Simulation summary

Q: What does DFT (r2SCAN) give for rhombohedral MgNb2Pt4Zn in R-3m, #166?
A: The volume is 16 Å³/atom.

Q: What does DFT-PBEsol give for monoclinic Mg4Bi3SbO14 in C2/m, #12?
A: The volume is 12 Å³/atom.

Q: What does MACE-MPA-0 (machine-learned potential) give for zircon-type YVO4?
A: The volume is 14 Å³/atom.
Measurements on it find a volume of 13.28 Å³/atom (diffraction).

Task: estimate the hybrid DFT (HSE06) result for tetragonal CS2 in P42/mnm, #136 (at 1.5 GPa).
Answer: computed band gap 3.2 eV

Task: estimate the r²SCAN+rVV10 result for orthorhombic Ti2WMoS8 in Pmm2, #25 (remark: doubtful).
Answer: extinction coefficient at 589 nm 0.681

Q: What does DFT (r2SCAN) give for orthorhombic CdSnBi2 in Pmmn, #59?
A: The formation energy is 0.1 eV/atom.

Task: estimate the HSE12s result for tetragonal Nb5Ge3 in I4/mcm, #140 (+1% biaxial strain in the (100) plane, other dimensions held).
Answer: density of states within about 0.4 eV of the Fermi level 0.364 states/eV per atom

Task: estimate the PET-OMAD-S (machine-learned potential) result for tetragonal Sc5Ag4Zn in P4/mmm, #123 (-4.5% uniaxial strain along [110], other dimensions held).
Answer: energy relative to the unstrained cell 18.64 meV/atom and uniaxial stress, positive in tension -7.298 GPa